Calculations on AlSiS (R3̄m, rhombohedral) (+0.75% equibiaxial strain in (0001)) with HSE06+D3(BJ) yield a theoretical bandgap of 1.7 eV. Calculations on ScRb₂O₆Cl (Fm3̄m, cubic) with SCAN+rVV10 yield an atomic volume of 12 A^3/atom. Calculations on CuCo₂Nb₃ (P3̄m1, trigonal) (+2% [112̄0] uniaxial strain) with r²SCAN (remark: without LO-TO splitting) yield an ω_max(Γ) of 259 1/cm. Calculations on Li₄Cs₂Br₅Cl (I4̄2m, tetragonal) with PET-OMat-S+D3(BJ) (machine-learned potential) (remark: without LO-TO splitting) yield an ω_max(Γ) of 392 1/cm. With HSE, we obtain for HfNi2Si2 (I4/mmm) (-2% uniaxial strain along [001]) an atomic volume of 13 A^3/atom. With r²SCAN, we obtain for ZnMg₃S₃Te (R3m, rhombohedral) (using the Cd₃ZnS₃Te cell parameters) (remark: without LO-TO splitting) an ω_max(Γ) of 311 1/cm. With r²SCAN, we obtain for K₄RbCsTe₂H₂ (I4/mmm, tetragonal) (-1.5% [110] uniaxial strain) an E_strain of 0.682 meV/atom and a uniaxial stress (tension positive) of -0.439 GPa. With GGA-PBEsol, we obtain for PdTi₅ (Cmmm, orthorhombic) an atomic volume of 16 A^3/atom. With PET-OMAD-S (machine-learned potential), we obtain for Ga5In3N8 (P3m1) a modulus of rigidity (Hill average) of 72.69 GPa, a Young's modulus E in the Hill approximation of 188.6 GPa, a C11 of 254.5 GPa, a C12 of 107.9 GPa, a C13 of 89.55 GPa and a C33 of 317.9 GPa. Calculations on orthorhombic potassium metaniobate (shear strain of +2.25% between the [001] and [100] directions) with r²SCAN yield an E_strain of 1.613 meV/atom and a shear component of the stress tensor of 1.875 GPa. Calculations on Sn₂TiZrC₄ (P3m1, trigonal) with GGA-PBEsol yield a theoretical minimum direct energy gap of 1.222 eV. Calculations on Li3As (Fm-3m) with AM05 yield an atomic volume of 14 A^3/atom. In the lab, Li3As (P63/mmc) shows a volume of 16.27 Å³/atom (diffraction).